Computed values

rubidium manganese tin sulfide Rb₂MnSnS₄ in I-42m, no. 121
functional: r2SCAN
density: 3.632 g/cm³
avg. NN distance r_NN: 2.654 Å
cell parameter a: 8.059 Å
unit-cell parameter c: 6.656 Å
⟨d⟩ from the Rb site to its 10 NNs: 3.436 Å

Ca4ScGa5O13 in I-4
functional: PBEsol
remark: doubtful: the cell and its end members may not have kept one structure
E_mix (ref. Ca₄Sc₆O₁₃ and Ca₄Ga₆O₁₃, both I-43m): -5.017 meV per atom

Ti-Ta-Pt compound TiTa₅Pt₂ in P-4m2, no. 115
functional: WC
average DOS within approximately ±0.2 eV of the Fermi level: 0.760 states/eV per atom

Si₅C₃SnGe in Cm, no. 8
functional: PBEsol
remark: doubtful: the cell and its end members may not have kept one structure
E_mix (ref. Si₅C₃Ge₂ and Si₅C₃Sn₂, both Imm2): 8.387 meV per atom

BaCo2F6 in P-31m, +1.6% uniaxial strain along [11-20]
functional: MACE-MPA-0 (machine-learned potential)
strain energy E_s: 0.616 meV per atom
uniaxial stress σ (positive in tension): 0.746 GPa

RbScTe2 in R-3m
functional: PBEsol
electron band mass: 0.56 m₀

InGa₄P₂Bi₃ in R3m, no. 160
functional: PBEsol
minimum optical phonon frequency ω_min at the Γ point (imaginary modes negative): 23.70 cm-1

KAuSe2 in P4/mbm, -3% biaxial strain in the (100) plane
functional: PET-MAD-S 1.6 (machine-learned potential)
minimum optical phonon frequency ω_min at the Γ point (imaginary modes negative): 15.34 cm-1

cadmium copper vanadium oxide CdCuVO₄ in Cm, no. 8
functional: PBEsol
average DOS within approximately ±0.2 eV of the Fermi level: 0.322 states/eV per atom
maximum atom-resolved spin moment: 0.144 μ_B

Ba₂ScSbO₆ in Fm-3m, no. 225, +0.75% (001) biaxial strain
functional: PET-OMAD-S (machine-learned potential)
strain energy E_s: 1.367 meV per atom
avg. in-plane stress (+ = tension): 2.098 GPa

AgCd₂InSe₂S₂ in Fmm2, no. 42
functional: rMS-RPBEl
atomic volume: 27.4 Å^3/atom

Au₄Cd₂Sn₃BiSb₂ in I-42m, no. 121
functional: PBEsol
E_form: -0.10 eV per atom

V-Fe-Bi compound VFeBi in P6₃/mmc, no. 194
functional: PBEsol
single-crystal elastic constant C33: 251.5 GPa
single-crystal elastic constant C44: 21.42 GPa
ν_VRH: 0.385
polycrystalline P-wave velocity: 4.050 km/s
polycrystalline shear wave velocity: 1.753 km/s
Θ_D (elastic): 237.1 K

Zr-Ru-Rh-Ga compound ZrRuRhGa in F-43m, no. 216
functional: HSEsol
calculated energy gap: 0.00 eV

Pd-Cu-Zn compound Pd₂CuZn in P4mm, no. 99
functional: PBEsol
atomic volume: 13.4 Å^3/atom

Zr-Pt-Cu compound Zr₄PtCu in I422, no. 97
functional: r²SCAN+rVV10
E_form: -0.49 eV per atom

Ba-Mg-Cd compound BaMgCd in P-6m2, no. 187
functional: revTPSS
average DOS within approximately ±0.2 eV of the Fermi level: 1.030 states/eV per atom
average electron speed at the Fermi level: 3.730 10⁵ m/s

Fe-Ru-Pt compound FeRuPt₂ in P4/mmm, no. 123
functional: PBEsol+DMFT
largest screened d-shell local moment in the paramagnetic phase: 2.439 μ_B
max. instantaneous d moment: 2.732 μ_B

CdTiO3 in Cmc21, on the lattice of ZnTiO3
functional: r2SCAN
remark: doubtful: two programs disagree under PBEsol
low-frequency dielectric constant: 63.7
observed: unstrained CdTiO3 (orthorhombic distorted perovskite, Pnma): static permittivity 250 (298 K)

Sr₂H₂O₂ClBr in P3m1, no. 156
functional: HSE06
remark: without LO-TO splitting
highest optical phonon frequency at Γ: 3819 cm-1

LiScAuAl in F-43m
functional: MS2
atomic volume: 16.4 Å^3/atom

copper(I) dicyanamide in Cmcm, no. 63, -1% (010) biaxial strain
functional: LDA
remark: doubtful: it relaxed to a cell whose proportions differ from the given one's by over 8%; without LO-TO splitting
highest optical phonon frequency at Γ: 2404 cm-1
observed: unstrained CuC2N3 (Cmcm): highest zone-centre phonon 2294 cm⁻¹ (powder, Raman and infrared spectroscopy)

scandium gallium aluminum nitride ScGaAlN₃ in P3m1, no. 156, +1% strain along the [1-100] axis, no transverse cell relaxation
functional: r2SCAN
strain energy E_s: 1.372 meV per atom
uniaxial stress σ (positive in tension): 4.755 GPa

Sn6Si3Ge in R3m, -1% uniaxial strain along [11-20]
functional: LDA
strain energy E_s: 0.652 meV per atom
uniaxial stress σ (positive in tension): -0.860 GPa

TaNbCo2Si2 in P-4m2, +1.5% biaxial strain in the (001) plane
functional: r2SCAN
remark: without LO-TO splitting
highest optical phonon frequency at Γ: 390 cm-1

Ba₂HfOS₃ in Immm, no. 71
functional: MACE-MPA-0 (machine-learned potential)
atomic volume: 24.4 Å^3/atom

cesium scandium telluride CsScTe₂ in R-3m, no. 166
functional: HSE06
calculated smallest direct gap: 2.197 eV

Sn₃ZnSeTe₃ in Amm2, no. 38
functional: HSE06
atomic volume: 30.9 Å^3/atom

ordered AlAs₀.₄P₀.₆ in R3m, no. 160, -0.75% (0001) biaxial strain
functional: GFN1-xTB (tight binding)
atomic volume: 21.3 Å^3/atom

sodium silver titanium sulfide Na₂Ag₂TiS₄ in C222, no. 21
functional: HSE12s+SOC
calculated energy gap: 2.23 eV

LiIrSe2 in R-3m, -3% biaxial strain in the (11-20) plane
functional: r2SCAN
unit-cell parameter c: 17.66 Å
density: 8.302 g/cm³
avg. NN distance r_NN: 2.534 Å
minimum first-shell coordination distance d_min of Li: 2.669 Å
longest center-to-vertex distance in the Li coordination polyhedron: 2.767 Å
out-of-plane strain ε_⊥ for the (11-20) orientation: 1.826 %

MgZnYSi2 in Pmmm
functional: PET-MAD-S 1.6 (machine-learned potential)
ω_max(Γ) of the simulation cell: 469.6 cm-1